Calculated properties

optB88-vdW run on Fe2CoPtNi2 [No. 99], -2.4% biaxial strain in the (110) plane, other dimensions held finished: electronic density of states near the Fermi level (within about 0.2 eV) = 1.010 states/eV per atom, spin polarization near EF = -56.67 %, maximum atom-resolved spin moment = 2.612 μB
TPSS run on InSe [Pnnm] finished: calculated band gap = 1.02 eV [lab value: InSe (γ, R3m): band gap 1.29 eV]
HSE run on YCd2SbO6 [R3], +1.5% shear strain between [0001] and [11-20] finished: calculated band gap = 3.53 eV
GGA-PBEsol run on VRuIrGa [No. 216], at 4.5 GPa finished: frequency of the lowest Γ-point optical mode (negative values denote imaginary frequencies) = 185.1 cm-1
HSE run on RbNa2SbO4 [I-42m], +3% biaxial strain in the (001) plane finished: calculated band gap = 4.34 eV
rVV10 run on Zr2WS6 [No. 12] finished: E_f = -1.27 eV per atom
GGA-PBEsol run on AlSiO3 [No. 162] finished: elastic tensor component C33 = 239.7 GPa, elastic tensor component C44 = 58.96 GPa, Poisson's ratio (Voigt–Reuss–Hill average) = 0.261, polycrystalline longitudinal elastic wave velocity vl = 9.328 km/s, transverse acoustic velocity vT in polycrystalline form = 5.303 km/s, Debye temperature ΘD from the average sound velocity = 793.7 K
LDA run on Sc4AsSb2Bi [No. 10], -3.6% biaxial strain in the (001) plane finished: electronic density of states near the Fermi level (within about 0.2 eV) = 0.214 states/eV per atom
GGA-PBEsol run on ScZnAsO [No. 166] finished: elastic tensor component C44 = 57.30 GPa, Poisson's ratio (Voigt–Reuss–Hill average) = 0.282, polycrystalline longitudinal elastic wave velocity vl = 5.598 km/s, transverse acoustic velocity vT in polycrystalline form = 3.085 km/s, Debye temperature ΘD from the average sound velocity = 412.6 K
LDA run on Sr4AsBiO [No. 107] finished: calculated min. direct gap = 1.043 eV
r²SCAN run on MgPt2In [No. 139] finished: unit-cell parameter a = 4.183 Å, lattice constant c = 7.537 Å, calculated density = 13.33 g/cm3, average nearest-neighbor distance ⟨dNN⟩ = 2.815 Å, shortest Mg nearest-neighbour distance = 2.815 Å, first-shell Mg bond distance (max.) = 2.958 Å
HSE run on Sn2OFBr [Cmme], +3.6% shear strain between [010] and [001] finished: calculated min. direct gap = 2.679 eV
HSE run on SrLaAgIn [No. 216] finished: calculated band gap = 0.00 eV
LDA run on Sr2CuZnN [No. 123] finished: E_f = -0.41 eV per atom
PBEsol+D3(BJ) run on BeSiAs2 [No. 33] (remark: doubtful: it includes the strain energy of another functional's geometry) finished: E_f = -0.16 eV per atom
SevenNet-l3i5 (machine-learned potential) run on In2Ga3As5 [No. 119] (remark: without LO-TO splitting) finished: maximum zone-center phonon frequency (no LO-TO splitting) = 235 cm-1 [lab value: In0.4Ga0.6As (alloy, F-43m): highest zone-centre phonon 260 cm⁻¹ (far-infrared reflectivity)]